First-principles data

BST50 (BaSrTi2O6) (space group R3m) by SevenNet-l3i5 (machine-learned potential) (remark: doubtful: the cell and its end members may not have kept one structure) → energy relative to the composition-weighted average of BaTiO3 and SrTiO3 in their R3m forms 8.329 meV atom⁻¹
Pt5InP (space group P4/mmm), Ga_P center, 1 out of 4 by PET-MAD-S 1.6 (machine-learned potential) → substitution energy 0.1 eV
SnCSi6 (space group Pm) by DFT-PBEsol → atomic volume 18 Å^3/atom
fluorite-type cobalt disilicide (space group Fm-3m), Au_Co center, 1 out of 8 by DFT-PBEsol → a-axis lattice constant 5.377 Å, mean dopant–neighbour distance over the 8 closest atoms 2.501 Å, ΔV_atom/V_atom 4.079 %
rhombohedral KNbO3 (space group R3m), Ti substituting for Nb, 1 in 7 by WC (remark: doubtful: it includes the strain energy of another functional's geometry) → substitution energy 1.2 eV
In2GaAs3 (space group Cm) by DFT (r2SCAN) (remark: doubtful: the gap is so narrow that the bands may be inverted) → electron band mass 0.02 m_0
HfMoCN (space group P3), W substituting for Mo (6-fold site), 1 in 9 by DFT-PBEsol → DOS within ~0.4 eV of EF 0.311 states/eV per atom
cadmium telluride (CdTe) by MACE-MPA-0 (machine-learned potential) → atomic volume 37 Å^3/atom; vs experiment: volume = 34.01 Å³/atom (diffraction)
CaCd2C3N6 (space group C2/m) by optB88-vdW (remark: doubtful: it includes the strain energy of another functional's geometry) → formation energy from the elements -0.4 eV per atom
WS2, neutral W vacancy in a sheet, 36-atom cell by DFT-PBE → distance between the outermost atomic planes 3.155 Å, mean radial shift ⟨Δr⟩ of the defect's first neighbours (negative if inward) 0.064 Å, largest atomic shift in the host crystal 0.079 Å
niobium disulfide (NbS2) (space group P42/mnm), (100) slab, 12.0 Å thin film by DFT-PBEsol → specific surface energy 0.6 J/m2
LiFe6Ge4 (space group R-3m), (0001) slab, 12.8 Å thin film by DFT-PBEsol → specific surface energy 1.7 J/m2